When Ge substituting for Ag in AgAlO2 (space group P63/mmc) (1 in 8) is calculated with DFT-HSE06 (remark: doubtful), the theoretical widest gap in the density of states around EF is 0.653 eV. When undoped AgAlO2 (Pna21) is measured, the band gap is 2.95 eV (powder).
We ran r2SCAN+rVV10 on a 2D form of Pt₂PdSe₆ (platinum palladium selenide) (space group P3̄1m) (thickness of 2 layers) and found that its IP is 5.22 eV.
When P substituting for Te (site 1 of 2) in SrSn2Te3 (space group C2/m) (1 in 15) is calculated with DFT-HSE06, the energy of substitution is 1.62 eV.
We ran DSH on substitutional vanadium on the tin site in HfZr₂SnSe₈ (hafnium zirconium tin selenide) (space group P3̄m1) (1 out of 4) (remark: doubtful: the moment doesn't fit the electron count, so bands are partly filled on this k-mesh) and found that its theoretical widest gap in the density of states around EF is 0.620 eV, its theoretical HOMO-LUMO gap is 0.000 eV, its total spin moment ms of the cell is 1.5 μ_B and its maximum atom-resolved spin moment is 1.930 μ_B.
We ran DFT-PBEsol on a neutral silver vacancy (VAg) in Ba-Mg-Ag compound BaMg₆Ag₂ (space group P4/mmm) (36 atoms/cell) and found that its DOS near EF (about ±0.4 eV) is 0.507 states/eV per atom.
We ran MACE-MPA-0 (machine-learned potential) on substitutional aluminum on the zinc site (AlZn) in PbZn₃S₄ (lead zinc sulfide) (space group P4̄3m) (1 out of 12) and found that its energy of substitution is -0.13 eV.
We ran DFT-r2SCAN on the Mo-Au compound MoAu₅ (space group Amm2) and found that its volume per atom is 17.2 Å³/atom.
We ran PBEsol+D3(BJ) on Mg₂Cd₄SSe₅ (space group P1) and found that its E_f is -0.75 eV/atom.